DFT results

formula; space group; case; experimental value; method; cell volume per atom [A^3/atom]
Br1 In1; Pm-3m, #221; -; Br1 In1 (Cmcm): volume = 32.67 Å³/atom (diffraction); TPSS; 30.5
Ag3 Bi2 S6 Sb1; P-3m1, #164; at 1.5 GPa; -; RPBE+D3; 21.7
Lu2 Ni3 Si5; Ibam, #72; -; -; PBE; 14.7
In3GaSb3As; Amm2; -; -; PBEsol; 31.5
Al1 Ga1 O3; Cm, #8; +2% biaxial strain in the (001) plane; -; PET-OMAD-S+D3(BJ) (machine-learned potential); 10.1
wurtzite MgSe; P6_3mc, #186; -; -; vdW-DF-cx; 27.0
Hg3ZnTe4; P-4m2; -; -; r2SCAN; 33.6
Cd3 S1 Se1 Te1; P3m1, #156; -1.5% biaxial strain in the (0001) plane; -; Stillinger-Weber (force field); 28.0
B2 FeCo; -; -; volume = 11.66 Å³/atom (diffraction); LDA; 10.6
Cr; Im-3m; -; volume = 11.99 Å³/atom (diffraction); PBEsol; 11.1
Au1 F4 Sc1; Cmmm, #65; -; -; PBE+D3(BJ); 16.7
Cr1 O4 W1; P-42_1m, #113; -1.5% biaxial strain in the (110) plane; -; PBEsol; 9.9
CuAu-ordered Ga0.5Al0.5N; P-4m2, #115; -; -; RPBE; 11.5
C7 Si6 Ti1; R3m, #160; +0.75% uniaxial strain along [0001]; -; PET-OMat-S (machine-learned potential); 10.9
F2 I2 Pb1 Sn1; P4mm, #99; -; -; PET-MAD-S 1.6 (machine-learned potential); 26.5
ordered Ge1.5Si1.5N4; P-6, #174; +3% biaxial strain in the (0001) plane; -; PBEsol; 11.9
ordered ZnSn0.5Ge0.5O3; R3, #146; +1.2% biaxial strain in the (0001) plane; -; LDA; 10.4
Cd1 O2 Sn1; P2_1/m, #11; -; -; LDA; 16.4
ordered Zr0.5Ti0.5O; P-6, #174; -; -; PBE; 11.8
cubic perovskite SrTiO3; -; -; volume = 11.85 Å³/atom (diffraction); optB88-vdW; 12.1
ordered Hg0.25Zn0.75Te; Amm2, #38; -3% uniaxial strain along [010]; -; LDA; 28.6
N8 Nb7 Ti1; P2/m, #10; -; -; PBEsol; 10.3
Ni1 Ru3; Cmc2_1, #36; -3% uniaxial strain along [001]; -; PBE; 13.0
Si-III; -; -; volume = 18.26 Å³/atom (diffraction); PBEsol; 18.2